DFT results

Sr2BiI2 [R-3m, #166]
functional: r2SCAN+D3
calculated band gap: 0.0 eV

wurtzite GaP
functional: HSE06
calculated band gap: 2.1 eV
experiment: GaP (P63mc): band gap = 2.19 eV (nanostructure, film, 10 K, photoluminescence excitation)

CuZnP [F-43m, #216]
functional: r2SCAN
volume: 15 Å³/atom

ThMnRhP2 [P4_2/mmc, #131]
functional: r2SCAN
formation energy: -1.1 eV/atom

VTcBr4Cl2 [C2]
functional: r2SCAN+U
largest atomic moment: 2.39 μB
magnetisation: 0.00 T
lead of parallel spins over the best other order: -33 meV per magnetic atom

NaCoF3 [Cmcm, #63]
functional: G₀W₀@HSE06
least direct gap within one spin by G0W0 from HSE06: 7.75 eV
splitting of the conduction edge between the spins by G0W0 from HSE06: 0.00 eV
band gap by G0W0 from HSE06: 7.63 eV
splitting of the valence edge between the spins by G0W0 from HSE06: 0.00 eV

V2O3F [Pc, #7], transition: Curie
functional: PBE+U fit to orders
Curie-Weiss temperature by the fit to orders: 192 K
magnon bandwidth by the fit to orders: 147 meV
spin-wave stiffness by the fit to orders: 96 meV Å²
experiment: V2O3F (rutile, P42/mnm): Curie-Weiss temperature = -70 K

LiAgSe [P4/nmm]
functional: r2SCAN
volume: 20 Å³/atom

CoPd4 [I4/m, #87]
functional: r2SCAN
volume: 14 Å³/atom

NaBaBO3 [C2/m]
functional: r2SCAN
density: 4.50 g/cm³
energy above competing phases: -36 meV/atom
cohesive energy: 5.71 eV/atom

TaMnFe4Ge2 [R-3m, #166]
functional: PBE
largest atomic moment: 2.80 μB
magnetisation: 0.48 T
size of the spin polarisation at Fermi level: 97 %
lead of parallel spins over the best other order: 77 meV per magnetic atom

CsMoF4 [P4/mmm, #123]
functional: r2SCAN+U
largest atomic moment: 1.70 μB
magnetisation: 0.00 T
lead of parallel spins over the best other order: -55 meV per magnetic atom

GdZnGe [P6_3/mmc, #194]
functional: r2SCAN
volume: 21 Å³/atom

V3O5 [Cmc2_1, #36]
functional: r2SCAN+U
spin polarisation of a current along its best direction: 0.0 %
largest altermagnetic splitting: 0.00 eV
mean altermagnetic splitting: 0.000 eV
lead of the best altermagnetic order over the best other: -16.6 meV per magnetic atom

TlI [Cmcm]
functional: an optimally tuned hybrid (PBE-based, with a spin-orbit correction)
calculated excess of the least direct gap over the band gap, by the optimally tuned hybrid: 0.11 eV

LuFe2Ge2 [Pbcm]
functional: r2SCAN
formation energy: -0.3 eV/atom